Relaxed structures from a DFT study of interstitial Pt in HfSiO4 (I41/amd)

They can include metastable forms and reference structures, such as a clean host or a free molecule. Learned potentials proposed many of the starting structures, and made any amorphous part.

A periodic cell (Hf16O64PtSi16, charge +4), relaxed in r2SCAN with forces of up to 0.42 eV/Å left:
97
Lattice="6.5812 -6.5812 5.9708 6.5812 6.5812 5.9708 -6.5812 -6.5812 5.9708" pbc="T T T"
Pt 1.643 0.115 1.499
O -1.202 -1.727 2.63
O 1.274 -1.499 2.676
Si -0.037 -1.603 3.753
Hf 3.419 1.691 3.802
O 3.328 -0.435 4.108
O 3.334 -2.877 4.181
O 0.073 -2.84 4.778
O -0.038 -0.367 4.794
Hf 0.04 -4.929 5.194
Si 3.297 -1.622 5.241
O -2.068 -4.821 5.511
O 2.061 1.632 5.543
O 4.464 -4.964 5.629
O 4.511 1.668 5.64
O 2.06 -4.945 5.653
O -4.578 -5.064 6.06
O 2.071 -1.626 6.3
O 4.512 -1.612 6.312
Hf 6.351 4.753 6.612
Si 3.264 -4.934 6.74
Si -3.061 -4.803 6.726
Hf 0.005 -1.644 6.737
Hf 6.579 -1.619 6.73
Si 3.248 1.647 6.673
O -0.046 -6.144 7.115
O -0.013 -3.717 7.122
O 6.392 -3.711 7.07
O 6.6 0.419 7.116
O 6.636 2.832 7.112
O 6.269 -6.189 7.215
O -2.982 -6.19 7.721
O 3.333 -6.145 7.822
O 3.298 -3.718 7.817
O 3.258 0.441 7.764
O 3.245 2.865 7.756
O -3.105 -3.71 7.868
Hf 3.261 -8.21 8.231
Si 0.023 -4.934 8.197
Si 6.349 -4.803 8.214
Hf 3.282 -1.647 8.198
Si 6.614 1.616 8.197
Hf -3.065 -8.413 8.33
O -1.133 -8.273 8.649
O 1.251 -8.189 8.622
O 5.343 -1.665 8.646
O 7.78 -1.689 8.615
O -1.226 -1.612 8.627
O 1.216 -1.628 8.638
O 7.869 -5.062 8.872
O 5.382 1.653 9.232
O -1.179 -4.964 9.308
O 1.227 -4.944 9.284
O 7.804 1.63 9.297
O 5.357 -4.82 9.429
Hf 3.359 1.658 9.562
Si 0.084 -8.23 9.729
Hf 3.247 -4.932 9.744
Si 6.573 -1.663 9.709
Si -0.011 -1.622 9.697
Hf 9.843 1.601 9.729
O 3.236 -9.476 10.124
O 3.316 -7.02 10.126
O 9.81 -2.871 10.121
O 3.324 -0.369 10.145
O 9.841 -0.439 10.115
O 3.216 -2.84 10.159
O 0.056 -9.452 10.787
O 0.025 -7.021 10.795
O -0.05 -2.877 10.757
O 6.631 -2.893 10.788
O -0.04 -0.436 10.831
O 6.553 -0.439 10.785
Hf -0.135 -11.47 11.136
Si 3.295 -8.243 11.2
Hf 0.027 -4.984 11.177
Si 3.323 -1.605 11.185
Si 9.784 -1.649 11.18
Hf 6.505 -4.923 11.35
O 2.064 -4.949 11.612
O 4.484 -4.927 11.677
O 2.087 -8.27 12.295
O 4.525 -8.248 12.263
O 4.487 -1.724 12.309
O 10.999 -1.693 12.261
O 8.618 -1.608 12.289
O 2.01 -1.5 12.26
Si 3.253 -4.965 12.714
Hf 6.607 -1.63 12.684
O 6.609 -6.14 13.146
O 6.622 -3.716 13.154
O 3.267 -6.163 13.793
O 3.231 -3.747 13.797
Hf 3.288 -8.199 14.178
Si 6.618 -4.934 14.236
O 5.357 -4.914 15.27
O 7.805 -4.95 15.366

A periodic cell (Hf16O64PtSi16, charge +2), relaxed in r2SCAN with forces of up to 0.34 eV/Å left:
97
Lattice="6.5812 -6.5812 5.9708 6.5812 6.5812 5.9708 -6.5812 -6.5812 5.9708" pbc="T T T"
O -1.221 -1.718 2.635
O 1.217 -1.441 2.61
Si -0.039 -1.588 3.731
Hf 3.308 1.691 3.82
O 3.276 -2.86 4.135
O 3.278 -0.425 4.096
O 0.08 -2.832 4.756
O -0.041 -0.381 4.801
Hf 0.04 -4.912 5.192
Si 3.276 -1.624 5.211
O -2.052 -4.816 5.54
O 2.06 -4.946 5.63
O 4.458 -4.924 5.604
O 4.51 1.636 5.644
O 2.083 1.627 5.657
O -4.548 -4.987 5.916
O 2.067 -1.622 6.295
O 4.501 -1.633 6.28
Hf 6.455 4.782 6.624
Si 3.264 -4.945 6.718
Si -3.094 -4.799 6.724
Hf -0.001 -1.622 6.716
Hf 6.572 -1.636 6.723
Si 3.295 1.629 6.728
O -0.038 -6.133 7.115
O -0.023 -3.704 7.117
O 6.504 -3.709 7.113
O 6.598 0.41 7.114
O 6.58 2.824 7.112
O 6.199 -6.134 7.165
Pt -5.014 -6.362 7.355
O -3.031 -6.164 7.703
O 3.287 -6.163 7.791
O 3.274 -3.726 7.777
O 3.302 0.418 7.814
O 3.289 2.846 7.802
O -3.194 -3.699 7.864
Hf -3.166 -8.38 8.227
Hf 3.266 -8.232 8.221
Si -0.011 -4.922 8.2
Hf 3.284 -1.674 8.198
Si 6.592 1.612 8.194
Si 6.507 -4.815 8.289
O -1.189 -8.253 8.632
O 1.223 -8.213 8.621
O 1.213 -1.652 8.63
O 7.784 -1.661 8.638
O -1.226 -1.6 8.615
O 5.352 -1.626 8.62
O -1.223 -4.948 9.294
O 1.205 -4.934 9.278
O 5.374 1.628 9.254
O 7.804 1.649 9.271
O 5.313 -4.882 9.352
O 7.734 -4.723 9.397
Hf 3.332 1.616 9.632
Si 0.029 -8.232 9.709
Hf 3.27 -4.954 9.709
Si -0.013 -1.634 9.69
Si 6.56 -1.626 9.712
Hf 9.855 1.619 9.701
O 3.222 -9.494 10.138
O 3.295 -7.043 10.11
O 3.325 -2.881 10.062
O 9.856 -2.854 10.136
O 9.852 -0.427 10.124
O 3.253 -0.426 10.191
O -0.078 -2.883 10.744
O 0.009 -9.452 10.778
O 0.007 -7.021 10.78
O 6.533 -2.814 10.827
O -0.007 -0.443 10.814
O 6.569 -0.394 10.774
Hf -0.123 -11.478 11.159
Si 3.279 -8.254 11.197
Hf 0.012 -4.974 11.168
Hf 6.561 -4.887 11.245
Si 3.288 -1.72 11.187
Si 9.822 -1.639 11.198
O 2.067 -4.952 11.604
O 4.497 -4.945 11.633
O 2.068 -1.94 12.245
O 2.072 -8.254 12.291
O 4.511 -8.259 12.258
O 4.494 -1.695 12.288
O 11.034 -1.679 12.274
O 8.625 -1.631 12.282
Si 3.278 -4.973 12.686
Hf 6.58 -1.626 12.681
O 6.611 -6.142 13.125
O 6.61 -3.71 13.137
O 3.27 -6.176 13.771
O 3.307 -3.78 13.8
Hf 3.28 -8.201 14.192
Si 6.613 -4.934 14.207
O 5.368 -4.934 15.266
O 7.804 -4.945 15.334

A periodic cell (Hf16O64PtSi16), relaxed in r2SCAN with forces of up to 0.14 eV/Å left:
97
Lattice="6.5812 -6.5812 5.9708 6.5812 6.5812 5.9708 -6.5812 -6.5812 5.9708" pbc="T T T"
O -1.202 -1.652 2.632
O 1.214 -1.907 2.676
Si -0.004 -1.681 3.733
Hf 3.293 1.678 3.758
O 3.254 -0.432 4.119
O 3.334 -2.866 4.163
O 0.045 -0.413 4.753
O -0.044 -2.856 4.851
Hf -0.005 -4.923 5.23
Si 3.289 -1.63 5.225
O -4.443 -4.567 5.458
O -2.066 -4.894 5.606
O 2.069 -4.925 5.637
O 4.495 -4.913 5.608
O 4.497 1.624 5.628
O 2.074 1.62 5.671
O 2.072 -1.643 6.301
O 4.509 -1.606 6.298
Si -3.309 -4.823 6.65
Si 3.295 -4.92 6.706
Hf -0.003 -1.636 6.712
Hf 6.584 -1.638 6.714
Si 3.296 1.635 6.727
Hf 6.527 4.825 6.685
O -0.003 -6.136 7.137
O 6.252 -6.122 7.139
O -0.007 -3.703 7.147
O 6.551 -3.688 7.111
O 6.602 0.41 7.133
O 6.52 2.809 7.095
Pt -4.936 -6.304 7.461
O -2.962 -6.122 7.785
O 3.293 -6.136 7.787
O -3.26 -3.689 7.815
O 3.298 -3.703 7.778
O 3.312 0.428 7.812
O 3.301 2.87 7.783
Hf -3.237 -8.339 8.241
Hf 3.3 -8.204 8.207
Si -0.004 -4.921 8.218
Hf 3.293 -1.637 8.212
Si 6.587 1.624 8.209
Si 6.601 -4.823 8.275
O -1.195 -8.235 8.625
O 1.233 -8.217 8.625
O -1.217 -1.607 8.627
O 1.219 -1.643 8.624
O 5.364 -1.62 8.624
O 7.796 -1.65 8.641
O -1.203 -4.914 9.316
O 1.222 -4.926 9.288
O 5.358 -4.896 9.319
O 5.379 1.642 9.285
O 7.808 1.665 9.278
O 7.735 -4.569 9.467
Si 0.019 -8.222 9.698
Hf 3.297 -4.923 9.694
Si 0.002 -1.63 9.7
Si 6.57 -1.621 9.715
Hf 9.873 1.633 9.714
Hf 3.303 1.692 9.68
O 3.371 -9.373 10.051
O 3.285 -6.972 10.118
O 3.334 -2.855 10.074
O 9.896 -2.852 10.128
O 9.862 -0.426 10.12
O 3.247 -0.412 10.173
O -0.024 -9.434 10.768
O 0.011 -7.008 10.775
O -0.043 -2.867 10.761
O 6.501 -2.792 10.844
O 0.036 -0.433 10.806
O 6.586 -0.391 10.778
Hf -0.003 -11.484 11.167
Si 3.302 -8.203 11.181
Hf 0.001 -4.95 11.182
Hf 6.568 -4.891 11.216
Si 3.295 -1.68 11.192
Si 9.853 -1.64 11.197
O 2.064 -4.915 11.618
O 4.494 -4.938 11.61
O 2.077 -1.906 12.249
O 2.076 -8.232 12.255
O 4.508 -8.203 12.271
O 4.492 -1.652 12.294
O 11.067 -1.655 12.271
O 8.639 -1.636 12.271
Si 3.285 -4.957 12.686
Hf 6.572 -1.624 12.688
O 6.561 -6.153 13.083
O 6.572 -3.711 13.113
O 3.27 -6.171 13.762
O 3.352 -3.772 13.801
Hf 3.288 -8.217 14.181
Si 6.577 -4.946 14.168
O 7.799 -4.962 15.225
O 5.376 -4.957 15.268

A periodic cell (Hf16O64PtSi16, charge -2), relaxed in r2SCAN with forces of up to 0.22 eV/Å left:
97
Lattice="6.5812 -6.5812 5.9708 6.5812 6.5812 5.9708 -6.5812 -6.5812 5.9708" pbc="T T T"
O -1.206 -1.644 2.628
O 1.223 -2.001 2.723
Si -0.004 -1.717 3.728
Hf 3.314 1.643 3.701
O 3.325 -2.858 4.149
O 3.278 -0.437 4.163
O 0.048 -0.464 4.771
O -0.103 -2.888 4.855
Hf -0.067 -4.949 5.245
Si 3.288 -1.655 5.235
O 4.4 -4.805 5.518
O -4.485 -4.619 5.458
O -2.136 -4.975 5.606
O 2.013 -4.94 5.646
O 4.497 1.61 5.638
O 2.06 1.601 5.689
O 2.065 -1.686 6.302
O 4.503 -1.639 6.312
Si -3.39 -4.998 6.723
Si 3.274 -4.936 6.683
Hf -0.017 -1.659 6.7
Hf 6.583 -1.684 6.724
Si 3.291 1.615 6.727
Hf 6.468 4.897 6.654
O 5.891 -5.999 6.989
O -0.039 -3.731 7.141
O 6.628 -3.706 7.145
O 6.589 0.396 7.139
O 6.501 2.813 7.097
O 0.022 -6.162 7.162
Pt -4.945 -6.602 7.448
O 3.246 -6.161 7.759
O -3.352 -3.704 7.776
O 3.316 -3.732 7.778
O 3.305 0.398 7.805
O 3.295 2.851 7.785
O -2.641 -6.003 7.929
Hf 3.298 -8.227 8.196
Si 6.661 -5.009 8.191
Si 0.002 -4.935 8.236
Hf 3.29 -1.659 8.217
Si 6.561 1.625 8.205
Hf -3.199 -8.277 8.264
O -1.159 -8.261 8.628
O 1.252 -8.25 8.64
O 1.208 -1.685 8.613
O -1.232 -1.642 8.607
O 5.359 -1.635 8.623
O 7.787 -1.643 8.646
O 5.41 -4.977 9.315
O 1.26 -4.936 9.274
O 5.349 1.625 9.285
O 7.775 1.646 9.281
O -1.128 -4.808 9.396
O 7.758 -4.632 9.458
Si 0.038 -8.237 9.715
Hf 3.344 -4.95 9.673
Si -0.014 -1.655 9.681
Si 6.561 -1.643 9.714
Hf 9.846 1.648 9.69
Hf 3.263 1.666 9.719
O 3.366 -9.394 10.052
O 3.295 -6.997 10.107
O 3.374 -2.886 10.062
O 9.882 -2.861 10.102
O 9.838 -0.429 10.116
O 3.22 -0.462 10.151
O -0.031 -9.442 10.787
O 0.014 -7.009 10.771
O -0.046 -2.858 10.768
O 6.493 -2.814 10.835
O -0.006 -0.437 10.753
O 6.562 -0.417 10.783
Hf -0.044 -11.518 11.221
Si 3.294 -8.224 11.175
Hf 0.012 -4.934 11.2
Hf 6.591 -4.918 11.167
Si 3.28 -1.716 11.192
Si 9.815 -1.655 11.174
O 4.505 -4.954 11.604
O 2.079 -4.935 11.608
O 2.065 -8.224 12.241
O 2.059 -2.009 12.205
O 4.495 -8.219 12.267
O 8.603 -1.667 12.251
O 11.011 -1.677 12.261
O 4.485 -1.642 12.288
Si 3.294 -4.959 12.684
Hf 6.558 -1.647 12.695
O 6.551 -6.183 13.083
O 6.561 -3.731 13.102
O 3.265 -6.186 13.749
O 3.356 -3.772 13.794
Hf 3.271 -8.262 14.162
Si 6.564 -4.965 14.162
O 5.359 -4.973 15.25
O 7.795 -4.979 15.199

A periodic cell (Hf16O64PtSi16, charge -4), relaxed in r2SCAN with forces of up to 0.29 eV/Å left:
97
Lattice="6.5812 -6.5812 5.9708 6.5812 6.5812 5.9708 -6.5812 -6.5812 5.9708" pbc="T T T"
O 1.292 -1.674 2.677
Si -0.069 -1.773 3.686
Hf 3.28 1.627 3.721
O 3.323 -2.882 4.132
O 3.305 -0.443 4.153
O -0.018 -2.931 4.899
O 0.341 -0.582 4.959
Hf -0.023 -5.063 5.143
Si 3.299 -1.671 5.213
O -2.05 -4.967 5.649
O 4.482 -4.997 5.65
O 2.058 -4.931 5.581
O -4.435 -4.841 5.566
O 2.099 1.578 5.614
O 4.522 1.679 5.644
O 2.146 -1.764 6.349
O 4.53 -1.636 6.267
Si 3.247 -4.965 6.701
Si -3.282 -4.932 6.702
Hf 0.03 -1.675 6.675
Si 3.29 1.603 6.697
Hf 6.559 -1.539 6.771
O 7.013 2.862 6.841
Hf 6.615 4.987 6.811
O 6.923 -6.019 6.955
O 6.566 -3.67 7.014
O 0.016 -6.176 7.09
O 6.513 0.596 7.139
O -0.012 -3.742 7.153
O -3.276 -6.161 7.762
O 3.007 -6.169 7.75
O -3.258 -3.72 7.783
O 3.301 -3.744 7.785
O 3.262 0.389 7.765
O 3.24 2.801 7.788
Hf 3.263 -8.291 8.206
Hf -3.3 -8.23 8.192
Si -0.017 -4.971 8.188
Si 6.514 -4.826 8.228
Hf 3.309 -1.653 8.194
Si 6.491 1.998 8.187
O 5.774 3.663 8.497
O -1.243 -8.169 8.636
O 1.188 -8.24 8.605
O 7.755 -1.772 8.622
O -1.261 -1.62 8.589
O 1.202 -1.626 8.603
O 5.335 -1.474 8.573
Pt 5.193 -6.591 8.938
O -1.243 -5.013 9.25
O 7.874 -4.929 9.238
O 1.188 -4.943 9.279
O 5.335 1.454 9.312
O 7.755 1.754 9.265
O 5.777 -3.682 9.386
Si -0.017 -8.213 9.697
Hf 3.262 -4.896 9.682
Si 6.492 -2.017 9.699
Si -0.037 -1.637 9.664
Hf 3.308 1.63 9.694
Hf 9.831 1.64 9.68
O 3.303 -9.441 10.101
O 3.006 -7.016 10.135
O 9.903 -2.87 10.122
O 3.239 -2.825 10.097
O 3.263 -0.412 10.12
O 9.848 -0.446 10.111
O -0.013 -9.442 10.731
O -0.067 -2.894 10.654
O 6.516 -0.615 10.747
O -0.034 -0.437 10.748
O 0.014 -7.007 10.795
O 7.015 -2.882 11.045
Hf 6.613 -5.007 11.073
Hf 0.031 -11.507 11.209
Si 3.246 -8.219 11.184
Hf 0.053 -4.913 11.189
Si 9.906 -1.657 11.205
Si 3.291 -1.626 11.188
O 2.154 -4.989 11.536
O 4.548 -4.922 11.566
O 4.482 -8.187 12.235
O 4.523 -1.7 12.24
O 2.057 -8.255 12.304
O 11.129 -1.682 12.29
O 2.1 -1.6 12.271
O 8.736 -1.615 12.321
Si 3.325 -4.947 12.651
Hf 6.633 -1.69 12.668
O 6.548 -6.166 13.108
O 6.514 -3.709 13.202
O 3.266 -6.157 13.745
O 3.322 -3.732 13.733
Hf 3.249 -8.242 14.172
Si 6.544 -4.966 14.191
O 5.321 -4.984 15.267
O 7.783 -4.977 15.253

A periodic cell (Hf16O64PtSi16, charge -3, atomic moments summing to 0.7 μB), relaxed in r2SCAN with forces of up to 0.23 eV/Å left:
97
Lattice="6.5812 -6.5812 5.9708 6.5812 6.5812 5.9708 -6.5812 -6.5812 5.9708" pbc="T T T"
O -1.041 -2.456 2.485
O 1.239 -1.622 2.673
Si -0.127 -1.565 3.678
Hf 3.276 1.623 3.702
O 3.319 -2.872 4.137
O 3.304 -0.441 4.161
O -0.037 -2.807 4.833
O 0.249 -0.446 4.95
Hf 0.028 -4.868 5.19
Si 3.305 -1.67 5.227
O -4.397 -4.823 5.545
O 4.517 -5.009 5.636
O -2.016 -4.948 5.626
O 2.096 -4.87 5.587
O 2.114 1.637 5.617
O 4.545 1.609 5.632
O 2.126 -1.731 6.338
O 4.53 -1.672 6.298
Si 3.287 -4.969 6.709
Si -3.251 -4.935 6.686
Hf 6.589 -1.693 6.732
Hf 0.025 -1.619 6.668
Si 3.32 1.563 6.689
Hf 6.585 4.916 6.765
O 7.067 -6.077 6.913
O 6.786 2.76 6.981
O 0.036 -6.138 7.126
O 0.014 -3.713 7.116
O 6.562 -3.739 7.101
O 6.613 0.386 7.138
O 2.953 -6.192 7.719
O -3.259 -6.163 7.754
O 3.332 -3.755 7.794
O -3.239 -3.736 7.779
O 3.302 0.35 7.764
O 3.275 2.745 7.787
Hf 3.258 -8.383 8.179
Hf -3.335 -8.231 8.208
Si 6.533 -5.003 8.202
Si 0.02 -4.921 8.202
Hf 3.304 -1.695 8.216
Si 6.612 1.66 8.166
O 1.164 -8.304 8.585
O -1.247 -8.21 8.626
O -1.23 -1.668 8.592
O 1.222 -1.66 8.617
O 7.804 -1.662 8.632
Pt 5.001 -6.652 8.666
O 5.373 -1.62 8.657
O 5.387 1.581 9.245
O -1.215 -4.952 9.258
O 1.211 -4.862 9.302
O 7.837 -4.947 9.267
O 7.814 1.696 9.272
O 5.523 -4.295 9.495
Si -0.02 -8.238 9.694
Hf 3.342 -4.929 9.732
Si -0.014 -1.656 9.676
Si 6.603 -1.627 9.727
Hf 3.33 1.646 9.685
Hf 9.891 1.639 9.703
O 3.296 -9.428 10.098
O 9.874 -2.883 10.076
O 3.271 -2.837 10.108
O 3.28 -0.413 10.128
O 9.856 -0.445 10.105
O 2.829 -6.959 10.245
O -0.038 -0.423 10.714
O -0.004 -9.45 10.771
O -0.01 -7.027 10.776
O -0.017 -2.866 10.751
O 6.604 -0.37 10.765
O 6.742 -2.752 10.888
Hf 0.076 -11.54 11.212
Si 3.229 -8.197 11.176
Hf 0.057 -4.946 11.169
Hf 6.614 -4.9 11.162
Si 9.872 -1.678 11.167
Si 3.295 -1.639 11.195
O 4.539 -5.009 11.639
O 2.121 -4.882 11.601
O 4.482 -8.16 12.23
O 11.1 -1.722 12.21
O 4.529 -1.644 12.247
O 2.068 -8.347 12.328
O 2.095 -1.689 12.276
O 8.67 -1.691 12.252
Si 3.309 -4.947 12.693
Hf 6.603 -1.627 12.689
O 6.577 -3.727 13.095
O 6.591 -6.165 13.154
O 3.256 -6.163 13.77
O 3.336 -3.726 13.765
Hf 3.289 -8.248 14.15
Si 6.586 -4.931 14.185
O 5.362 -4.921 15.249
O 7.817 -4.932 15.249

A periodic cell (Hf16O64PtSi16, charge -1, atomic moments summing to 0.9 μB), relaxed in r2SCAN with forces of up to 0.23 eV/Å left:
97
Lattice="6.5812 -6.5812 5.9708 6.5812 6.5812 5.9708 -6.5812 -6.5812 5.9708" pbc="T T T"
O -1.2 -1.632 2.63
O 1.221 -1.954 2.702
Si -0.002 -1.688 3.731
Hf 3.309 1.672 3.734
O 3.27 -0.426 4.15
O 3.335 -2.855 4.163
O 0.055 -0.428 4.763
O -0.076 -2.86 4.854
Hf -0.041 -4.924 5.241
Si 3.294 -1.634 5.236
O -4.471 -4.595 5.464
O -2.11 -4.923 5.61
O 2.04 -4.92 5.644
O 4.448 -4.85 5.566
O 4.503 1.628 5.635
O 2.075 1.626 5.681
O 2.073 -1.657 6.305
O 4.512 -1.613 6.31
Si -3.36 -4.904 6.696
Si 3.281 -4.913 6.696
Hf -0.006 -1.634 6.709
Hf 6.591 -1.647 6.721
Si 3.299 1.638 6.73
Hf 6.503 4.862 6.668
O 6.071 -6.035 7.04
O -0.019 -3.704 7.144
O 6.607 -3.678 7.132
O 6.6 0.414 7.139
O 6.515 2.819 7.098
O 0.006 -6.136 7.153
Pt -4.937 -6.484 7.461
O 3.285 -6.136 7.771
O -3.316 -3.677 7.794
O 3.31 -3.706 7.782
O 3.31 0.425 7.811
O 3.305 2.873 7.787
O -2.782 -6.037 7.884
Hf 3.303 -8.205 8.205
Si 0.009 -4.913 8.229
Si 6.65 -4.904 8.23
Hf 3.296 -1.636 8.217
Si 6.577 1.634 8.21
Hf -3.21 -8.303 8.258
O -1.171 -8.236 8.629
O 1.247 -8.218 8.633
O 1.219 -1.657 8.62
O -1.221 -1.614 8.616
O 5.366 -1.615 8.626
O 7.797 -1.628 8.648
O 1.252 -4.92 9.279
O 5.401 -4.923 9.315
O 5.365 1.644 9.289
O 7.793 1.666 9.284
O -1.157 -4.85 9.358
O 7.762 -4.595 9.462
Si 0.034 -8.217 9.709
Hf 3.332 -4.926 9.686
Si -0.002 -1.634 9.689
Si 6.57 -1.619 9.716
Hf 9.862 1.65 9.7
Hf 3.283 1.689 9.703
O 3.366 -9.375 10.056
O 3.299 -6.974 10.111
O 3.367 -2.861 10.069
O 9.895 -2.844 10.115
O 9.856 -0.415 10.121
O 3.237 -0.427 10.162
O -0.023 -9.426 10.78
O 0.016 -6.996 10.774
O -0.044 -2.855 10.763
O 6.506 -2.792 10.84
O 0.02 -0.427 10.776
O 6.573 -0.394 10.786
Hf -0.019 -11.489 11.188
Si 3.301 -8.201 11.179
Hf 0.014 -4.933 11.193
Hf 6.587 -4.893 11.195
Si 3.293 -1.689 11.192
Si 9.838 -1.636 11.187
O 2.079 -4.915 11.612
O 4.507 -4.937 11.607
O 2.074 -8.21 12.248
O 2.071 -1.954 12.223
O 4.507 -8.197 12.268
O 11.043 -1.656 12.267
O 4.491 -1.632 12.294
O 8.626 -1.637 12.263
Si 3.296 -4.949 12.685
Hf 6.568 -1.625 12.696
O 6.563 -6.156 13.084
O 6.569 -3.708 13.109
O 3.272 -6.168 13.757
O 3.356 -3.763 13.797
Hf 3.283 -8.227 14.17
Si 6.573 -4.943 14.165
O 7.799 -4.955 15.214
O 5.37 -4.955 15.26

A periodic cell (Hf16O64PtSi16, charge +1, atomic moments summing to 0.9 μB), relaxed in r2SCAN with forces of up to 0.27 eV/Å left:
97
Lattice="6.5812 -6.5812 5.9708 6.5812 6.5812 5.9708 -6.5812 -6.5812 5.9708" pbc="T T T"
O -1.228 -1.706 2.646
O 1.213 -1.707 2.655
Si -0.029 -1.653 3.739
Hf 3.3 1.685 3.796
O 3.297 -2.861 4.146
O 3.257 -0.428 4.098
O 0.013 -2.857 4.819
O -0.009 -0.409 4.778
Hf 0.033 -4.928 5.211
Si 3.276 -1.625 5.214
O 2.067 -4.942 5.636
O 4.469 -4.904 5.599
O -2.016 -4.835 5.576
O 4.5 1.629 5.642
O -4.455 -4.82 5.659
O 2.078 1.623 5.666
O 2.066 -1.63 6.297
O 4.5 -1.62 6.285
Si 3.281 -4.936 6.715
Si -3.152 -4.798 6.69
Hf -0.005 -1.639 6.718
Hf 6.574 -1.644 6.721
Si 3.291 1.63 6.736
Hf 6.476 4.798 6.663
O -0.019 -6.143 7.129
O 6.147 -6.133 7.145
O -0.004 -3.709 7.142
O 6.535 -3.708 7.111
O 6.594 0.403 7.125
O 6.552 2.81 7.106
Pt -5.033 -6.339 7.357
O -3.021 -6.127 7.721
O 3.29 -6.155 7.789
O -3.235 -3.69 7.842
O 3.284 -3.719 7.781
O 3.299 0.42 7.821
O 3.285 2.853 7.805
Hf -3.213 -8.355 8.226
Hf 3.272 -8.227 8.22
Si -0.006 -4.931 8.213
Hf 3.286 -1.658 8.205
Si 6.581 1.61 8.204
Si 6.543 -4.842 8.273
O -1.203 -8.248 8.631
O 1.218 -8.218 8.624
O 1.215 -1.65 8.632
O 7.788 -1.659 8.641
O -1.227 -1.615 8.623
O 5.355 -1.638 8.621
O -1.218 -4.938 9.305
O 1.211 -4.942 9.29
O 5.335 -4.885 9.342
O 5.367 1.628 9.27
O 7.801 1.653 9.275
O 7.738 -4.692 9.425
Si 0.015 -8.233 9.705
Hf 3.281 -4.944 9.703
Si -0.01 -1.641 9.697
Si 6.562 -1.635 9.713
Hf 3.306 1.641 9.679
Hf 9.861 1.631 9.707
O 3.268 -9.444 10.11
O 3.29 -7.014 10.115
O 3.322 -2.876 10.073
O 9.864 -2.854 10.133
O 9.857 -0.427 10.127
O 3.262 -0.429 10.179
O -0.003 -9.449 10.776
O 0 -7.021 10.78
O -0.062 -2.881 10.757
O 6.526 -2.818 10.831
O -0.002 -0.445 10.808
O 6.571 -0.405 10.776
Hf -0.078 -11.49 11.165
Si 3.282 -8.23 11.195
Hf 0.005 -4.968 11.18
Hf 6.563 -4.901 11.231
Si 3.293 -1.706 11.19
Si 9.83 -1.642 11.201
O 2.063 -4.941 11.613
O 4.493 -4.947 11.624
O 2.072 -1.906 12.25
O 2.069 -8.238 12.28
O 4.504 -8.237 12.268
O 4.493 -1.68 12.291
O 11.039 -1.685 12.278
O 8.625 -1.634 12.28
Si 3.279 -4.965 12.688
Hf 6.573 -1.634 12.686
O 6.584 -6.155 13.107
O 6.588 -3.716 13.126
O 3.271 -6.171 13.771
O 3.32 -3.773 13.798
Hf 3.279 -8.205 14.19
Si 6.591 -4.945 14.188
O 7.792 -4.955 15.286
O 5.365 -4.949 15.265

A periodic cell (Hf16O64PtSi16, charge +3, atomic moments summing to 0.9 μB), relaxed in r2SCAN with forces of up to 0.36 eV/Å left:
97
Lattice="6.5812 -6.5812 5.9708 6.5812 6.5812 5.9708 -6.5812 -6.5812 5.9708" pbc="T T T"
Pt 1.663 0.162 1.522
O -1.221 -1.722 2.648
O 1.234 -1.72 2.682
Si -0.032 -1.662 3.756
Hf 3.405 1.693 3.787
O 3.298 -0.435 4.099
O 3.345 -2.875 4.178
O 0.015 -2.862 4.831
O -0.011 -0.395 4.77
Hf 0.043 -4.943 5.207
Si 3.292 -1.623 5.235
O -2.012 -4.821 5.542
O 4.49 -4.952 5.634
O 2.06 1.634 5.561
O 4.497 1.656 5.642
O 2.077 -4.939 5.652
O -4.486 -4.899 5.771
O 2.068 -1.633 6.299
O 4.506 -1.6 6.309
Si 3.284 -4.93 6.737
Si -3.106 -4.78 6.677
Hf 0 -1.661 6.74
Hf 6.579 -1.621 6.723
Si 3.247 1.647 6.695
Hf 6.398 4.767 6.665
O -0.021 -6.154 7.128
O 0.006 -3.72 7.146
O 6.444 -3.709 7.073
O 6.595 0.411 7.125
O 6.593 2.817 7.113
O 6.271 -6.177 7.224
O -2.961 -6.144 7.71
O 3.324 -6.143 7.819
O -3.164 -3.7 7.847
O 3.302 -3.713 7.815
O 3.25 0.439 7.782
O 3.244 2.865 7.774
Hf 3.267 -8.215 8.232
Si 0.02 -4.941 8.208
Si 6.362 -4.806 8.216
Hf 3.283 -1.637 8.207
Si 6.592 1.61 8.209
Hf -3.123 -8.395 8.305
O -1.158 -8.261 8.639
O 1.238 -8.202 8.623
O 5.348 -1.676 8.643
O 7.786 -1.678 8.617
O -1.223 -1.623 8.643
O 1.216 -1.622 8.642
O 7.851 -5.029 8.945
O 5.365 1.635 9.25
O -1.184 -4.947 9.315
O 1.221 -4.949 9.299
O 7.799 1.637 9.297
O 5.343 -4.818 9.413
Hf 3.323 1.666 9.634
Si 0.055 -8.225 9.718
Hf 3.243 -4.927 9.742
Si 6.577 -1.67 9.708
Si -0.003 -1.625 9.713
Hf 9.852 1.61 9.733
O 3.26 -9.446 10.118
O 3.303 -7.003 10.128
O 9.828 -2.867 10.127
O 3.332 -0.383 10.143
O 9.85 -0.437 10.125
O 3.212 -2.844 10.161
O 0.03 -9.444 10.779
O 0.013 -7.015 10.789
O -0.026 -2.87 10.781
O 6.636 -2.904 10.777
O 6.56 -0.452 10.789
O -0.02 -0.433 10.838
Hf -0.08 -11.472 11.13
Si 3.292 -8.225 11.202
Hf 0.014 -4.972 11.192
Si 3.321 -1.61 11.192
Si 9.809 -1.649 11.192
Hf 6.515 -4.944 11.312
O 2.059 -4.943 11.625
O 4.485 -4.943 11.664
O 2.079 -8.246 12.288
O 4.515 -8.227 12.276
O 4.495 -1.726 12.302
O 11.024 -1.687 12.271
O 8.627 -1.622 12.289
O 2.038 -1.5 12.284
Si 3.26 -4.967 12.712
Hf 6.601 -1.64 12.683
O 6.585 -6.152 13.12
O 6.596 -3.725 13.129
O 3.267 -6.163 13.796
O 3.257 -3.752 13.795
Hf 3.288 -8.2 14.184
Si 6.593 -4.943 14.207
O 5.356 -4.929 15.268
O 7.79 -4.95 15.31
